PET-OMAD-S (machine-learned potential) run on Au1 In1 Zr1 (#63) finished: ΔHf = -0.5 eV per atom
PET-MAD-S 1.6 (machine-learned potential) run on zinc monoarsenide (#61), uniaxially strained by -0.8% along [010] finished: mean κ_lat (T = 300 K) = 3.405 W/(m·K), isotopically pure lattice thermal conductivity κ_pure at 300 K, averaged over x, y and z = 3.422 W/(m·K) [observed: unstrained ZnAs (Pbca): thermal conductivity 2 W/(m K) (295 K, total conductivity measured at 2-400 K)]
HSE run on Cd4SSe3 (R3m), -1% biaxial strain in the (0001) plane finished: strain along the (0001) plane normal = 0.838 %
HSE run on Au2Cu2SnBi (I4mm) (remark: without LO-TO splitting) finished: top zone-centre optical mode = 175 cm^-1
HSE run on Be1 Bi4 Ge2 Zn1 (#82) finished: atomic volume = 30 Å³/atom
PET-OMat-S (machine-learned potential) run on Sn3SiGe4 (Cm), -3% uniaxial strain along [001] finished: atomic volume = 28 Å³/atom
DFT-LDA run on Ga1 I1 Se1 (#12) (remark: without LO-TO splitting) finished: top zone-centre optical mode = 280 cm^-1
PET-OMAD-S (machine-learned potential) run on MoCu (Pmma) finished: atomic volume = 13 Å³/atom
r²SCAN run on As2 Ba1 Mg1 Sr1 (#36), 2 GPa finished: atomic volume = 29 Å³/atom
HSE run on CaSc2PdPt (Cmcm) finished: computed band gap Eg = 0.0 eV
WC+SOC run on Cs2 I4 In1 Li1 (#10) finished: computed band gap Eg = 2.4 eV
r²SCAN run on Cu2 Ga1 In1 Se4 (#82) finished: lattice parameter along the a axis = 5.701 Å, unit-cell edge length c = 11.40 Å, crystal density = 5.622 g/cc, average nearest-neighbor distance = 2.441 Å